Crystal & Symmetry & Case & Method & Remark & Result & experiment \\
\hline
triclinic GaPTe$_{3}$Se & P1 & - & PET-OMat-S (machine-learned potential) & - & maximum zone-centre phonon frequency ω$_{max}$ of the modelled cell 378.6 cm^-1 & - \\
trigonal GeGaAsS & P3m1 & - & rev-vdW-DF2 & - & c$_{13}$ 16.76 GPa; c$_{33}$ 25.73 GPa; c$_{44}$ 12.36 GPa; Poisson's ratio (Voigt–Reuss–Hill average) 0.233 & - \\
Ce2N2S & P-3m1 & - & MGGAC & doubtful & hole effective mass (harmonic mean over directions) 1.211 m_e & - \\
rhombohedral Al$_{5}$As$_{2}$Sb$_{3}$ & R3m & - & DFT-HSE06 & - & theoretical direct gap E$_{g}$,dir 1.105 eV; hole effective mass (harmonic mean over directions) 0.231 m_e & - \\
rhombohedral InCu$_{3}$Mg$_{3}$ & R$\bar{3}$m & fixed Mg$_{3}$Rh$_{3}$In cell & MS0 & - & theoretical band gap E$_{g}$ 0.00 eV & - \\
tetragonal CuNi$_{2}$FeN & P4/mmm & - & DFT-HSE06 & - & net magnetic moment μ 0.83 μB/atom & - \\
trigonal ZnHg$_{2}$CaS$_{4}$ & P3m1 & - & DFT-HSE06 & - & theoretical direct gap E$_{g}$,dir 1.386 eV & - \\
monoclinic Cu$_{2}$Pd & C2/m & +1.2% strain applied along the [100] axis & DFT-r2SCAN & - & longest Cu bond length in the first coordination shell 2.674 Å; mean transverse strain ε$_{trans}$ -0.512 % & - \\
orthorhombic PbTe$_{2}$ & Pnnm & - & DFT-HSE06 & - & cell volume per atom 39.4 A^3/atom & - \\
cubic SnAu$_{2}$Cd & Fm$\bar{3}$m & - & DFT-r2SCAN & - & average DOS within approximately ±0.2 eV of the Fermi level 0.357 states/eV per atom; average v$_{F}$ 11.89 10⁵ m/s; isotropically averaged Drude plasma energy 8.219 eV; direction-averaged ρλ 9.026 10⁻¹⁶ Ω m² & - \\
cubic Ga$_{3}$InAu$_{4}$Hf$_{4}$ & P$\bar{4}$3m & - & DFT-HSE06 & without LO-TO splitting & highest optical phonon frequency at Γ 193 cm^-1 & - \\
Rb2LiAlH6 & P-3m1 & - & DFT-HSE06 & - & theoretical band gap E$_{g}$ 3.57 eV & - \\
tetragonal AlZnPt$_{2}$ & P4/mmm & - & SevenNet-0 (machine-learned potential) & - & elastic Debye temperature θ$_{D}$ 164.4 K & - \\
hexagonal Ni$_{5}$Pd & P$\bar{6}$m2 & - & DFT-HSE06 & - & theoretical band gap E$_{g}$ 0.00 eV & - \\
ordered BeHg0.5Zn0.5Te2 & P3m1 & - & DFT-PBEsol & doubtful & one-third of the trace of the high-frequency dielectric tensor 9.312; orientationally averaged refractive index in the long-wavelength limit 3.051 & - \\
tetragonal SnZn$_{2}$AuCa & I4mm & - & HISS & without LO-TO splitting & highest optical phonon frequency at Γ 174 cm^-1 & - \\
BaCaCO3F2 & P63/mmc & - & SevenNet-0 (machine-learned potential) & - & cell volume per atom 14.2 A^3/atom & - \\
MgCd2HgS4 & I-42m & +1% biaxial strain in the (001) plane & DFT-r2SCAN & - & static ε$_{r}$ 10.4 & - \\
NaFeO6Cl & P312 & - & DFT-r2SCAN & - & softest optical mode frequency at q = 0 (negative if unstable) 160.4 cm^-1 & - \\
monoclinic Ga$_{3}$LuSiGe$_{3}$O$_{14}$ & C2/m & - & SevenNet-0 (machine-learned potential) & - & cell volume per atom 10.1 A^3/atom & - \\
monoclinic ZrBa$_{2}$Li$_{2}$S$_{5}$ & C2/m & - & TASK & - & electron effective mass 0.68 m_e & - \\
BaSrY4O8 & F-43m & - & WC & - & hole effective mass (harmonic mean over directions) 1.536 m_e; maximum zone-centre phonon frequency ω$_{max}$ of the modelled cell 561.9 cm^-1 & - \\
tetragonal PbLi$_{2}$GeS$_{4}$ & I$\bar{4}$2m & -2.4% strain applied along the [001] axis & DFT-r2SCAN & - & lattice parameter a 6.571 Å; lattice constant c 7.683 Å; crystallographic density D$_{x}$ 4.225 g cm⁻³; average nearest-neighbor distance ⟨d$_{NN}$⟩ 2.388 Å; shortest Pb–X distance (X in the first shell) 3.092 Å; longest Pb bond length in the first coordination shell 3.161 Å & unstrained PbLi2GeS4 (I-42m): a = 6.522, c = 7.76 Å; unstrained PbLi2GeS4 (tetragonal, I-42m): density 4.244 g/cm³ (173 K, calculated from X-ray cell) \\
trigonal GaMnInF$_{6}$ & P312 & (0001) plane strained biaxially by +3% & HSE06+SOC & - & net magnetic moment μ 0.56 μB/atom & - \\
rhombohedral AlAg$_{2}$NaCl$_{6}$ & R3 & - & PET-OMat-S (machine-learned potential) & - & c$_{44}$ 7.89 GPa; Poisson's ratio (Voigt–Reuss–Hill average) 0.357; polycrystalline longitudinal sound velocity 3.453 km s⁻¹; transverse sound velocity v$_{t}$ of the polycrystalline aggregate 1.630 km s⁻¹; elastic Debye temperature θ$_{D}$ 191.0 K & - \\
Cd5SSe4 & I-4m2 & - & PET-MAD-S 1.6 (machine-learned potential) & - & softest optical mode frequency at q = 0 (negative if unstable) 34.69 cm^-1; lattice thermal conductivity (κ$_{xx}$ + κ$_{yy}$ + κ$_{zz}$)/3 at 300 K 6.932 W m⁻¹ K⁻¹; basal-plane (⊥ c) lattice thermal conductivity at T = 300 K 7.325 W m⁻¹ K⁻¹; Tr(κ$_{L}$)/3 at 300 K with zero isotopic mass variance 7.088 W m⁻¹ K⁻¹ & - \\
monoclinic AlMo$_{5}$ & P2/m & - & DFT (LDA) & - & cell volume per atom 15.0 A^3/atom & - \\
monoclinic MoNb$_{3}$W$_{4}$ & Cm & - & DFT-HSE06 & - & theoretical band gap E$_{g}$ 0.00 eV & - \\
orthorhombic In$_{3}$KBr$_{4}$ & Cmmm & - & DFT-r2SCAN & doubtful & hole effective mass (harmonic mean over directions) 0.297 m_e & - \\
monoclinic Ga$_{3}$InSe$_{4}$Te$_{2}$ & Cm & - & CAM-B3LYP+SOC & - & theoretical band gap E$_{g}$ 3.92 eV & - \\
rhombohedral CaGe$_{2}$Br$_{6}$ & R$\bar{3}$m & - & rVV10 & without LO-TO splitting & highest optical phonon frequency at Γ 251 cm^-1 & - \\
orthorhombic CdSrBaAs$_{2}$ & Cmc2$_{1}$ & - & DFT-HSE06 & - & theoretical direct gap E$_{g}$,dir 1.238 eV & - \\